Computed values

formula	symmetry	system	theory	remark	result	experiment
orthorhombic YNbO4 (yttrium niobium oxide)	Ima2	-	r²SCAN+U	-	theoretical density 5.54 g/cm3	YNbO4 (β-fergusonite, C2/c): density 5.57 g/cm³ (calculated from cell)
orthorhombic Y2NI2F	Pccm	-	vdW-DF3-opt2	-	theoretical density 5.37 g/cm3	-
trigonal Na3Al7P8 (sodium aluminum phosphide)	P-3m1	-	r²SCAN+rVV10	-	cell volume per atom 19.4 A^3/atom	-
monoclinic La2Cu4O7 (lanthanum copper oxide)	C2/m	-	r²SCAN+rVV10	-	maximum local moment m_max 0.51 μB; magnetization 0.00 T; lowest energy among non-FM spin configurations, referenced to FM -56.7 meV per magnetic atom	-
LiAg2TiCl6	C2/m	-	r²SCAN+U+rVV10	the magnetic order is undecided	maximum local moment m_max 0.84 μB; magnetization 0.05 T; lowest energy among non-FM spin configurations, referenced to FM 0.0 meV per magnetic atom	-
trirutile Li2GeF6	-	-	DFT-HSE06	-	calculated E_g 8.81 eV	-
Li2Nb7O11	P-3m1	-	DFT-r2SCAN	-	total magnetic moment per atom 0.00 μ_B/atom	-
NaMnH3	Pm-3m	-	DFT-r2SCAN	-	total magnetic moment per atom 0.83 μ_B/atom	-
trigonal CdZn2MnS4 (cadmium zinc manganese sulfide)	P3m1	-	DFT-r2SCAN	-	stabilisation energy of the lowest-energy order found (collinear or non-collinear) with respect to the candidate's own magnetic order 14.3 meV per magnetic atom; energy gain of noncollinear order at fixed geometry 12.9 meV per magnetic atom; angle between moments on the nearest non-collinearly aligned neighbours 120 deg; noncollinear stabilization energy relative to the most stable collinear configuration 12.0 meV per magnetic atom; noncoplanar stabilization energy relative to the most stable coplanar or collinear spin configuration 0.0 meV per magnetic atom; ΔE = E(FM) − E(lowest order, noncollinear included) 120 meV per magnetic atom	-
monoclinic MnOF2	Cc	-	DFT-r2SCAN	-	calculated E_g 1.18 eV	-
tetragonal NaFeO2 (sodium iron oxide)	P41212	-	DFT-PBE	-	total magnetic moment per atom 0.00 μ_B/atom	NaFeO2 (R-3m): saturation moment per atom 1.25 μB (in a saturating field, pulsed-field magnetization to 25 T)
orthorhombic YWN3 (yttrium tungsten nitride)	Pna21	-	DFT-r2SCAN	-	formation energy from the elements -1.18 eV per atom	-
hexagonal Cs3KHgSe3 (cesium potassium mercury selenide)	P-62c	-	r²SCAN+rVV10	-	formation energy from the elements -1.10 eV per atom	-
orthorhombic ZrV2Be2B2 (zirconium vanadium beryllium boride)	Cmmm	-	DFT-r2SCAN	-	bulk elastic modulus 172 GPa	-
layered LiVO2	R-3m	-	r²SCAN+U	-	calculated smallest direct gap 1.46 eV	-
cubic ZrPtSb (zirconium platinum antimonide)	F-43m	-	DFT-PBE	-	total magnetic moment per atom 0.00 μ_B/atom	-
orthorhombic Mn2TaO6 (manganese tantalum oxide)	Cmmm	-	r²SCAN+U	-	formation energy from the elements -2.39 eV per atom	-
cubic BiO2 (bismuth oxide)	Fm-3m	-	DFT-r2SCAN	-	theoretical density 9.89 g/cm3; formation energy ΔE_cp relative to the most competing phases 190 meV/atom; atomization energy per atom 3.57 eV per atom; DOS at the Fermi level 0.68 per eV per atom	-
monoclinic CrRh2VO6 (chromium rhodium vanadium oxide)	Pc	-	r²SCAN+U	-	calculated E_g 1.05 eV	-
VW2GaB4	Pmmm	-	DFT-r2SCAN	-	calculated E_g 0.00 eV	-
monoclinic CuSe2O5	C2/c	-	DFT-r2SCAN	-	formation energy from the elements -0.75 eV per atom	-
trigonal Na2Cd4S5 (sodium cadmium sulfide)	P3m1	-	DD-r²SCANH with spin-orbit coupling	-	DD-r²SCANH E_g(min. direct) − E_g(fundamental) 0.00 eV	-
cubic MgCrO4 (magnesium chromium oxide)	F-43m	NSP calculation	DFT-PBE	-	cell volume per atom 24.0 A^3/atom	MgCrO4 (Cmcm): volume 11.78 Å³/atom (diffraction)
trigonal PdGeTeO6	P312	-	DFT-r2SCAN	-	maximum local moment m_max 1.36 μB; magnetization 0.00 T; lowest energy among non-FM spin configurations, referenced to FM -42 meV per magnetic atom	-